First-principles data

Q: What does SevenNet-0 (machine-learned potential) give for In₃Al₂BAs₆ (Cm, No. 8)?
A: The bulk modulus B0 is 57 GPa.

Q: What does AM05 give for Ti₃TaSi₈ (Cm, No. 8) (uniaxial strain ∥ [010]: +3.6%)?
A: The computed band gap is 0.00 eV.

In experiments on ZrSe2 (P-3m1), the smallest direct gap is 1.61 eV.
Task: estimate the LDA (VWN) result for zirconium diselenide (P2₁/c, No. 14).
Answer: computed smallest direct gap 0.654 eV

Q: What does hybrid DFT (HSE06) give for W₂MoSi₆ (C222, No. 21) ((001) plane strained biaxially by +3%, remaining dimensions unchanged)?
A: The computed band gap is 0.31 eV.

Q: What does DFT (PBEsol) give for scandium oxysulfide (P6₃/mmc, No. 194)?
A: The static dielectric constant ε0 is 17.0.

Q: What does DFT (r2SCAN) give for ordered In₀.₂₅Ga₀.₅Al₀.₂₅Sb (Pmm2, No. 25) (-1.6% biaxial strain parallel to (001))?
A: The longest Ga–X distance (X = first-shell neighbor) is 2.660 angstrom and the strain perpendicular to the (001) plane is 1.471 %.

Q: What does optB88-vdW give for Y₂GeSnO₇ (Cm, No. 8) (-0.75% biaxial strain parallel to (010)) (remark: doubtful: it includes the strain energy of another functional's geometry)?
A: The strain energy per atom is 0.666 meV per atom.

Q: What does DFT (PBE) give for Au₃Sb₄Sn₂ (P-3m1, No. 164)?
A: The DOS within ~0.2 eV of EF is 0.388 states/eV per atom.

In experiments on unstrained MoC (NaCl type, Fm-3m), the band gap is 0 eV (a metal, no gap).
Task: estimate the DFT (PBE) result for gamma-MoC (P-6m2) (+1% uniaxial strain along [0001]).
Answer: computed band gap 0.00 eV

Q: What does PET-OMAD-S (machine-learned potential) give for TaNbO₅ (I4mm, No. 107)?
A: The cell volume per atom is 18.8 Å^3/atom.

Q: What does DFT (PBEsol) give for Co15Al4 (P4/mmm) (-3% biaxial strain in the (001) plane)?
A: The total magnetic moment per atom is 1.09 μB/atom.

Experiment gives unstrained NiSi (Pnma) a volume of 12.10 Å³/atom (diffraction).
Task: estimate the PET-OMat-S (machine-learned potential) result for MnP-type nickel monosilicide (Pnma, No. 62) (+0.8% biaxial strain parallel to (001)) (remark: doubtful: it relaxed to a cell whose proportions differ from the given one's by over 8%).
Answer: cell volume per atom 12.2 Å^3/atom

Task: estimate the DFT (r2SCAN) result for LiMnS₂ (R-3m, No. 166) (-2.25% biaxial strain parallel to (10-10)) (remark: not the ground state).
Answer: total magnetic moment per atom 1.00 μB/atom

Task: estimate the DFT (LDA) result for PdIr₂Si₃ (P4mm, No. 99).
Answer: cell volume per atom 13.6 Å^3/atom

When AgAl (R-3m) at ambient pressure is measured, the volume is 17.18 Å³/atom (diffraction).
Task: estimate the EAM (force field) result for AgAl (Cmmm, No. 65) (at 2.5 GPa) (remark: doubtful: it relaxed to a cell whose proportions differ from the given one's by over 8%).
Answer: cell volume per atom 16.9 Å^3/atom

Task: estimate the DFT (PBE) result for ordered Ga₀.₇₅Al₀.₂₅N (Pm, No. 6) (-1% biaxial strain parallel to (001)).
Answer: cell volume per atom 11.3 Å^3/atom